{"compound": "BaIrIn2", "space_group": "Cmcm", "system": "at 1 GPa", "expt.": "BaIrIn2 (Cmcm) at ambient pressure: volume 25.71 Å³/atom (diffraction)", "method": "DFT-PBEsol", "atomic volume [Å3/atom]": 24.5}
{"compound": "monoclinic Ga4InAs5", "space_group": "No. 8", "method": "DFT (LDA)", "remark": "doubtful: it includes the strain energy of another functional's geometry", "ΔHf [eV per atom]": -0.30}
{"compound": "tetragonal Ru2PdCu3Fe6", "space_group": "No. 123", "system": "on the lattice of Fe6Cu3PdNi2", "method": "DFT-PBEsol", "net spin moment [Bohr magnetons per atom]": 1.05}
{"compound": "trigonal ZrLiCsF6", "space_group": "No. 149", "system": "-3% biaxial strain in the (0001) plane", "method": "evGW0@r2SCAN", "computed Eg [eV]": 11.01}